| crystal | space group | system | functional | result |
|---|---|---|---|---|
| V2Ru2OsTe | I-4m2 | - | r2SCAN meta-GGA | net spin moment 0.00 μB/atom |
| Li2PbW3O12 (lithium lead tungsten oxide) | #13 | - | r2SCAN+U | modulus of rigidity (G) 45 GPa; Young's modulus 118 GPa |
| K16Cd8OTe15 | P-1 | - | r2SCAN+rVV10 | modulus of rigidity (G) 7 GPa; Young's modulus 19 GPa |
| Ba-Pd-Pt compound BaPdPt2 | #8 | - | r2SCAN meta-GGA | E_form -0.69 eV per atom |
| SrAl2Te4 (strontium aluminum telluride) | #70 | - | r2SCAN+rVV10 | E_form -0.99 eV per atom |
| Mg3V2O5 | C2/m | - | r2SCAN+U | largest site-resolved magnetic moment 2.18 Bohr magnetons; μ_0M_s 0.00 T; ferromagnetic stabilization energy relative to the lowest competing magnetic order -204 meV per magnetic atom |
| Ca4 In1 Li2 O8 Tl1 | #107 | gap: HSE06, wavelength: 589, thickness: 500 | r2SCAN+rVV10 with independent particles and HSE06's gap | spread of the absorption onset energy E_onset between polarisations 0.33 eV; absorption coefficient at 589 nm 2.22 per μm; theoretical maximum solar cell efficiency for a film 500 nm thick 17.5 %; independent-particle electronic dielectric constant 4.45 |
| MnGaN2 (manganese gallium nitride) | #33 | - | r2SCAN meta-GGA | largest site-resolved magnetic moment 3.15 Bohr magnetons; μ_0M_s 0.00 T; ferromagnetic stabilization energy relative to the lowest competing magnetic order -27 meV per magnetic atom |
| K2CuAs (potassium copper arsenide) | #63 | (110) face | r2SCAN meta-GGA | surface energy per unit area 0.38 J m-2 |
| CsGdI4 (cesium gadolinium iodide) | #57 | - | an estimate of Ce³⁺'s light (PBEsol ΔSCF and a learned potential's force constants, scaled to measurement) | estimated Ce³⁺ 5d→4f emission energy 3.08 eV |
| NiMnF8 (nickel manganese fluoride) | #82 | - | r2SCAN+rVV10 | theoretical VBM–CBM gap 0.88 eV |
| Cs1 Mo3 S2 Se6 Ta1 | #187 | - | r2SCAN+rVV10 | E_form -0.98 eV per atom |
| N1 O3 Rb2 Sr1 Ta1 | #7 | - | r2SCAN+rVV10 | mean atomic volume 16.8 Å³ per atom |
| Na2MnPt3 | R-3m | - | r2SCAN meta-GGA | modulus of rigidity (G) 54 GPa; Young's modulus 138 GPa |
| Rh5AgSn2 | Pbam | - | r2SCAN meta-GGA | net spin moment 0.00 μB/atom |
| (C16H17ONTe)(C16H17O2N) | P1 | - | r2SCAN+D4 | net spin moment 0.00 μB/atom |